{"formula": "Cs2MgH4", "sg": "I4/mmm", "case": "+1.6% uniaxial strain along [100], other dimensions held", "xc": "AM05", "energy difference ΔE with respect to the unstrained lattice [meV atom⁻¹]": 0.577, "stress along the uniaxial loading direction (positive for tension) [GPa]": 0.567}
{"formula": "Sn3Se4Te2", "sg": "#164", "case": "uniaxial [11-20] strain of +1.6%", "xc": "r2SCAN-L", "average DOS within approximately ±0.2 eV of the Fermi level [states/eV per atom]": 0.146}
{"formula": "CdPdAu6", "sg": "#139", "xc": "DFT (r2SCAN)", "atomic volume [Å³/atom]": 17}
{"formula": "ordered ZnSe0.2Te0.8", "sg": "#160", "xc": "hybrid DFT (HSE06)", "calculated Eg^dir [eV]": 1.664}
{"formula": "ZrTiSi", "sg": "#139", "case": "(001)-plane biaxial strain: +2.4%", "xc": "hybrid DFT (HSE06)", "average DOS within approximately ±0.2 eV of the Fermi level [states/eV per atom]": 0.766, "energy difference ΔE with respect to the unstrained lattice [meV atom⁻¹]": 15.80, "average in-plane stress (σxx + σyy)/2 (tensile > 0) [GPa]": 5.759}
{"formula": "CaAgGa2Si", "sg": "#44", "case": "fixed CaCuGa2Si cell", "xc": "hybrid DFT (HSE06)", "average DOS within approximately ±0.2 eV of the Fermi level [states/eV per atom]": 0.157}
{"formula": "ScGaAl3N5", "sg": "#44", "xc": "DFT (PBEsol)", "remark": "without LO-TO splitting", "highest phonon wavenumber at q = 0 (without LO–TO splitting) [1/cm]": 798}
{"formula": "Li3LuBr6", "sg": "#146", "xc": "SevenNet-l3i5 (machine-learned potential)", "elastic stiffness coefficient c44 [GPa]": 8.00, "ν_VRH": 0.293, "polycrystalline longitudinal sound velocity [km/s]": 2.725, "transverse elastic wave velocity in the polycrystal [km/s]": 1.475, "Debye temperature from elastic constants [K]": 164.9}
{"formula": "CaTiO3", "sg": "#161", "lab value": "CaTiO3 (Pnma): band gap 3.24 eV (powder, diffuse reflectance)", "xc": "GW (G0W0 from HSE06)", "calculated bandgap energy [eV]": 5.0}
{"formula": "ZrMo5", "sg": "#65", "xc": "hybrid DFT (HSE06)", "remark": "doubtful: it includes the strain energy of another functional's geometry", "enthalpy of formation [eV per atom]": 0.0}
{"formula": "Ba2MnTeO6", "sg": "#225", "case": "(001)-plane biaxial strain: +1.5%", "lab value": "unstrained Ba2MnTeO6 (Fm-3m): ordered moment 4.34 μB (for Mn, 2.1 K, neutron powder diffraction)", "xc": "DFT (PBEsol)", "remark": "not the ground state", "largest local magnetic moment (spin contribution) [μ_B]": 4.054, "energy difference ΔE with respect to the unstrained lattice [meV atom⁻¹]": 3.071, "average in-plane stress (σxx + σyy)/2 (tensile > 0) [GPa]": 2.528}
{"formula": "BePb2Sn3Te6", "sg": "#12", "xc": "DFT (r2SCAN)", "enthalpy of formation [eV per atom]": -0.2}
{"formula": "Rb2Na2STe", "sg": "#99", "xc": "PET-OMat-S (machine-learned potential)", "remark": "without LO-TO splitting", "highest phonon wavenumber at q = 0 (without LO–TO splitting) [1/cm]": 194}
{"formula": "ordered CdS0.75Te0.25", "sg": "#156", "xc": "Stillinger-Weber (force field)", "elastic stiffness coefficient c44 [GPa]": 30.94, "ν_VRH": 0.255, "polycrystalline longitudinal sound velocity [km/s]": 4.389, "transverse elastic wave velocity in the polycrystal [km/s]": 2.517, "Debye temperature from elastic constants [K]": 277.9}
{"formula": "Ni3AuSn2", "sg": "#164", "xc": "DFT (PBEsol)", "enthalpy of formation [eV per atom]": -0.2}
{"formula": "NiP2O6", "sg": "#12", "xc": "PBEsol+U+SOC", "net magnetic moment μ [μB per atom]": 0.2}